How well do first-principles methods describe C3H7FeN2O2S (P-1)?

Volume
- calculated, r2SCAN+D3(BJ): 10.58 Å³/atom
- calculated, r2SCAN+rVV10: 10.25 Å³/atom
- calculated, HSE06+D3: 10.86 Å³/atom
- calculated, rVV10: 10.67 Å³/atom
- experiment: 11.21 Å³/atom (273 K, diffraction)